{"formula": "Pb6Se3S2", "sg": "C2/m", "xc": "r²SCAN", "density [g cm⁻³]": 7.902, "⟨d_NN⟩ [Å]": 2.971, "lattice constant a [Å]": 7.213, "b-axis lattice constant [Å]": 12.83, "c lattice constant [Å]": 7.441, "conventional unit-cell parameter β [degrees]": 109.5}
{"formula": "Mg4RhPd2Au", "sg": "R-3m", "case": "-1% uniaxial strain along [0001]", "xc": "r²SCAN", "DOS within ~0.2 eV of E_F [states/eV per atom]": 0.401, "elastic strain energy [meV atom⁻¹]": 0.828, "axial stress under uniaxial loading (tensile positive) [GPa]": -1.714}
{"formula": "In7Sn2", "sg": "P-31m", "case": "(11-20) in-plane biaxial strain of +1.6%", "xc": "HSE", "cell volume per atom [A^3/atom]": 27.4}
{"formula": "HP3-SiS2", "case": "(001) in-plane biaxial strain of -1.6%", "measured": "unstrained SiS2 (I-42d): volume 21.34 Å³/atom (diffraction)", "xc": "MS-PBEl", "cell volume per atom [A^3/atom]": 23.1}
{"formula": "ErSeF", "sg": "P4/nmm", "xc": "SevenNet-0 (machine-learned potential)", "lowest optical phonon frequency at Γ (imaginary shown as negative) [cm⁻¹]": 58.31}
{"formula": "Hf2TiV3In2C2", "sg": "Fmmm", "xc": "vdW-DF2", "remark": "doubtful: the cell and its end members may not have kept one structure", "mixing energy relative to HfTi2InC and HfV2InC in the P4/mmm structure [meV atom⁻¹]": -4.192}
{"formula": "Ag2CdSiSeTe3", "sg": "Cm", "case": "(100) in-plane biaxial strain of -2.4%", "xc": "PET-OMat-S (machine-learned potential)", "elastic strain energy [meV atom⁻¹]": 7.542, "average in-plane stress (tensile positive) [GPa]": -1.615}
{"formula": "ordered MgIn1.5Ga0.5O4", "sg": "R-3m", "case": "(11-20) in-plane biaxial strain of -2.4%", "xc": "r²SCAN", "calculated energy band gap [eV]": 2.79}
{"formula": "VWSe2Te2", "sg": "P3m1", "xc": "r²SCAN", "DOS within ~0.2 eV of E_F [states/eV per atom]": 0.148, "spin polarisation near the Fermi level [%]": 25.23, "largest on-site spin moment [μ_B]": 1.149}
{"formula": "ordered AlP0.4Sb0.2As0.4", "sg": "C2", "xc": "vdW-DF-C09", "cell volume per atom [A^3/atom]": 23.5}
{"formula": "SrLaPt2Zn2", "sg": "P-3m1", "xc": "MACE-MPA-0 (machine-learned potential)", "enthalpy of formation [eV per atom]": -0.82}
{"formula": "SrAgSb", "sg": "P-6m2", "xc": "TM", "DOS within ~0.2 eV of E_F [states/eV per atom]": 0.237, "Fermi-surface average of v_F [10⁵ m/s]": 3.816}